DFT results

We ran optB86b-vdW on monoclinic CdMnPI (Cm) (under biaxial strain of +2% in the (001) plane, other dimensions fixed) and found that its magnetic moment is 0.00 μB per atom. We ran WC on TaCrC2 (P4/mmm) and found that its magnetic moment is 0.52 μB per atom. We ran LAK on ilmenite TiFeO3 (R-3) and found that its magnetic moment is 0.80 μB per atom. When a two-dimensional crystal of CrGaS$_{2}$I$_{2}$ is calculated with RPBE, the magnetic moment is 0.50 μB per atom. We ran rev-vdW-DF2 on tetragonal Fe$_{3}$Pt$_{2}$Ni$_{3}$ (P4mm) and found that its magnetic moment is 1.38 μB per atom. When orthorhombic HfTiTa$_{2}$O$_{8}$ (C222) is calculated with GGA-PBEsol, the magnetic moment is 0.11 μB per atom. When trigonal Zr$_{2}$VN$_{3}$ (P-3m1) (lattice fixed to that of Zr$_{2}$NbN$_{3}$) is calculated with MS2, the magnetic moment is 0.34 μB per atom. When rhombohedral Co$_{3}$Pd$_{2}$Ni$_{2}$ (R3m) is calculated with GGA-PBE, the magnetic moment is 1.03 μB per atom. We ran r²SCAN on trigonal Ba$_{3}$Sn$_{2}$RuO$_{9}$ (P-3m1) and found that its magnetic moment is 0.13 μB per atom. When CuFeSeTe (Pmm2) (+1.6% biaxial strain in the (001) plane) is calculated with rev-vdW-DF2, the magnetic moment is 0.00 μB per atom. Measurements on EuAgAs (P63/mmc) find a saturation moment per atom of 2.25 μB (single crystal, in a saturating field, along c, 2 K, dc magnetization at 9 T). We ran GGA-PBE on hexagonal EuAgAs (P6$_{3}$/mmc) and found that its magnetic moment is 2.33 μB per atom. In the lab, Fe (Im-3m) shows a saturation moment per atom of 2.2 μB (bcc). When ferrite (iron) (initial structure: Fmmm) is calculated with DFT-LDA, the magnetic moment is 2.20 μB per atom.